First-principles data

formula, space group, case, method, remark, static dielectric constant, experiment
MgBe2P2, P-3m1, "-2.4% strain along [11-20], no Poisson relaxation", DFT-LDA, -, 16.0, -
rutile germanium dioxide, -, (001)-plane biaxial strain: -1%, GGA-PBE, doubtful, 14.5, "unstrained GeO2 (P42/mnm): static permittivity 14.5 (single crystal, in the basal plane, infrared reflectance)"